{"formula": "AuAg2", "sg": "Immm", "xc": "TM", "density of states within about 0.2 eV of the Fermi energy [states/eV per atom]": 0.253, "average electron speed at the Fermi level [10⁵ m/s]": 12.24}
{"formula": "CaCu₃Ge", "sg": "#99", "xc": "WC", "density of states within about 0.2 eV of the Fermi energy [states/eV per atom]": 0.419}
{"formula": "zincblende strontia", "xc": "MS-B86bl", "mean atomic volume [Å³/atom]": 22.5, "measured": "SrO (Fm-3m): volume 17.19 Å³/atom (298 K, diffraction)"}
{"formula": "Hf₄ZnSnC₂", "sg": "#187", "xc": "HSEsol", "density of states within about 0.2 eV of the Fermi energy [states/eV per atom]": 0.282}
{"formula": "HfZrRu₂Sb₂", "sg": "#115", "case": "-1.2% uniaxial strain along [110]", "xc": "vdW-DF3-opt1", "mean atomic volume [Å³/atom]": 20.5}
{"formula": "NiZnGe", "sg": "#129", "xc": "r2SCAN", "mean atomic volume [Å³/atom]": 14.1}
{"formula": "NiPt", "sg": "P4/mmm", "case": "on the lattice of RuPt", "xc": "HSEsol", "total magnetic moment per atom [Bohr magnetons per atom]": 0.73, "measured": "unstrained Ni0.5Pt0.5 (alloy, Fm-3m): saturation moment per atom 0.22 μB (average moment per atom)"}
{"formula": "nickel monogermanide", "sg": "#198", "xc": "HSE06", "remark": "doubtful: the average over energy may be far from the value at the Fermi level itself, and can even change the other way", "density of states within about 0.2 eV of the Fermi energy [states/eV per atom]": 0.249}